Computed values

Within HSE06@PBE, As1 Mg3 P1 (Cmme) is found to have a calculated VBM–CBM gap of 1.17 eV.
zeta′-Au<sub>5</sub>Sn was studied in RPBE, where its calculated VBM–CBM gap equals 0.00 eV. In the lab, it shows a band gap of 0 eV (a metal, no gap).
Within r2SCAN meta-GGA, Bi1 Ga4 Sb3 (P-43m) (+2.4% biaxial strain in the (001) plane) is found to have a calculated VBM–CBM gap of 0.00 eV.
A two-dimensional (2D) nanosheet of Cr1 Ge1 Te3 (+1.2% biaxial strain in its plane) was studied in r2SCAN meta-GGA, where its calculated VBM–CBM gap equals 0.69 eV.
Nd1 O6 Pb1 Ta1 Zn1 (F-43m) was studied in B3LYP, where its calculated VBM–CBM gap equals 0.56 eV.
Within PBE+D3(BJ), GaAlNP (P3m1) (+0.8% biaxial strain in the (0001) plane) is found to have a calculated VBM–CBM gap of 0.00 eV.
lead tin titanium oxide (Pb<sub>2</sub>SnTiO<sub>6</sub>) (Fm-3m) was studied in HSE06 hybrid DFT, where its calculated VBM–CBM gap equals 4.23 eV.
Within PBE+D3(BJ), 10H-SiC (P3m1) (-3.6% uniaxial strain along [0001]) is found to have a calculated VBM–CBM gap of 1.78 eV. In experiments on unstrained SiC (hexagonal, P63mc), the band gap is 3.26 eV.
Within mBJ, NaAg7O4 (R-3m) is found to have a calculated VBM–CBM gap of 1.06 eV.
Within GGA-PBE, intermetallic PtNiAl<sub>3</sub> (P3m1) (+3% biaxial strain in the (0001) plane) is found to have a calculated VBM–CBM gap of 0.00 eV.
Within DFT-LDA, hafnium tin selenide (HfSnSe<sub>4</sub>) (P-3m1) (on the lattice of HfTiSe4) is found to have a calculated VBM–CBM gap of 0.00 eV.
intermetallic CaMnPb<sub>2</sub> (I-4m2) (+1% biaxial strain in the (001) plane) was studied in GGA-PBE, where its calculated VBM–CBM gap equals 0.00 eV.
Within HSE06@PBE, Ga2 Se1 Te3 Tl2 (Fmm2) (+1.5% uniaxial strain along [100]) is found to have a calculated VBM–CBM gap of 0.53 eV.
Within HSE03, scandium copper indium oxide (ScCu<sub>2</sub>InO<sub>4</sub>) (P-3m1) is found to have a calculated VBM–CBM gap of 2.06 eV.
Within HSEsol, ScAlO3 (R3c) (-1.5% biaxial strain in the (0001) plane) is found to have a calculated VBM–CBM gap of 6.85 eV.
Within vdW-DF-cx, intermetallic MoMn<sub>6</sub>Co (P-6m2) is found to have a calculated VBM–CBM gap of 0.00 eV.
Within r2SCAN meta-GGA, tin germanide (SnGe<sub>9</sub>) (R3m) (-3.6% uniaxial strain along [1-100]) is found to have a calculated VBM–CBM gap of 0.00 eV. When Ge0.9Sn0.1 (alloy, Fd-3m) is measured, the smallest direct gap is 0.53 eV (film, 59 nm, 82 K, photovoltage spectroscopy).
Rb3NbO8 (I-42m) was studied in PBE0@PBE, where its calculated VBM–CBM gap equals 5.88 eV.
A two-dimensional (2D) nanosheet of Ge3 O9 Sb2 (+1.5% uniaxial strain in its plane, at right angles to a shortest lattice vector) was studied in LAK, where its calculated VBM–CBM gap equals 4.81 eV.
A two-dimensional (2D) nanosheet of As1 F1 Pt1 (+3% uniaxial strain in its plane, at right angles to a shortest lattice vector, other dimensions held) was studied in HSE06 hybrid DFT, where its calculated VBM–CBM gap equals 2.63 eV.
magnesium cadmium zinc oxide (Mg<sub>3</sub>CdZn<sub>4</sub>O<sub>8</sub>) (Pm) (+2% uniaxial strain along [001], other dimensions held) was studied in r²SCANh, where its calculated VBM–CBM gap equals 2.17 eV.
Within GGA-PBE, layered hexagonal AlN is found to have a calculated VBM–CBM gap of 3.24 eV. Measurements on AlN (wurtzite, P63mc) find a band gap of 6.2 eV (298 K).
vanadium oxide (VO<sub>2</sub>) (Pmc2<sub>1</sub>) (+4.5% biaxial strain in the (001) plane, other dimensions held) was studied in GGA-PBE (remark: not the ground state; doubtful: the gap is so narrow that the bands may be crossed or inverted), where its calculated VBM–CBM gap equals 0.04 eV. Experiment gives unstrained VO2 (monoclinic) a band gap of 0.7 eV (semiconducting phase below 67 C).
Within GW (G₀W₀@LDA), zinc-blende AlP (+1.6% biaxial strain in the (110) plane) is found to have a calculated VBM–CBM gap of 2.29 eV. When unstrained AlP (F-43m) is measured, the band gap is 2.49 eV (300 K, indirect).